First-principles data

[r2SCAN meta-GGA] tetragonal Ca₂Ir₃PdSn₄ (P4̄m2, no. 115): perceptual lightness L* = 79, a* value = 2, b* = 9, CIELAB chroma = 9
[r2SCAN meta-GGA] trigonal CaAgCuF₆ (P3̄1c, no. 163): conduction-band effective mass = 3.60 m0
[r2SCAN+rVV10] Cs2NaAs7 (P21/c): average net Bader charge per Cs atom = 0.77 e, average net Bader charge per Na atom = 0.83 e, average net Bader charge per As atom = -0.34 e
[r2SCAN meta-GGA] orthorhombic Y₂Rh₂CuSi₃ (Amm2, no. 38): energy width ΔE of the hyperbolic window = 0.00 eV, mean imaginary dielectric constant ε₂ due to interband transitions at wavelengths of 800 to 2500 nm = 28
[r2SCAN+U] triclinic MgMnP₂O₇ (P1̄, no. 2): 3d-projected electron count per Mn site in the occupied bands = 5.1, centre of gravity of the occupied Mn 3d states with respect to the top of the valence band = -2.28 eV, 3p-projected electron count per P site in the occupied bands = 1.1, centre of gravity of the occupied P 3p states with respect to the top of the valence band = -6.55 eV, 2p-projected electron count per O site in the occupied bands = 5.1, centre of gravity of the occupied O 2p states with respect to the top of the valence band = -4.23 eV
[r2SCAN meta-GGA] orthorhombic Mo₂O₃(PO₄)₂ (Pnma, no. 62): mean atomic volume = 13.4 Å³ per atom; vs experiment: volume = 13.79 Å³/atom (diffraction)
[r2SCAN+rVV10] monoclinic AgOCN (P2₁/m, no. 11): Ag-site Vzz = -19.6 ×10²¹ V/m², (Vxx − Vyy)/Vzz at the Ag site = 0.21, C-site Vzz = -3.32 ×10²¹ V/m², (Vxx − Vyy)/Vzz at the C site = 0.32, O-site Vzz = 8.71 ×10²¹ V/m², (Vxx − Vyy)/Vzz at the O site = 0.26
[HSE06 hybrid DFT] monoclinic NaNpWO₄(SO₄) (C2, no. 5): calculated bandgap = 3.12 eV
[r2SCAN+U] BiCo(PO4)2 (P-3m1): mh (∥ ab) = 3.4 m0, m*h,∥c = 4.0 m0
[r2SCAN meta-GGA] tetrahedrite Cu₁₂Sb₄S₁₃: interband contribution to ε2 at 3 eV = 9.5, interband contribution to ε2 at 5 eV = 4.9
[r2SCAN meta-GGA] CaFeRuSi2 (I-4m2): interband contribution to ε2 at 0.5 eV = 20, interband contribution to ε2 at 0.75 eV = 22, interband contribution to ε2 at 1 eV = 20, interband contribution to ε2 at 1.25 eV = 25, interband contribution to ε2 at 1.5 eV = 21, interband contribution to ε2 at 2 eV = 19
[r2SCAN meta-GGA] orthorhombic LaNi₆Zn₆ (Immm, no. 71): interband contribution to ε2 at 0.5 eV = 97, interband contribution to ε2 at 0.75 eV = 60, interband contribution to ε2 at 1 eV = 49, interband contribution to ε2 at 1.25 eV = 36, interband contribution to ε2 at 1.5 eV = 29, interband contribution to ε2 at 2 eV = 18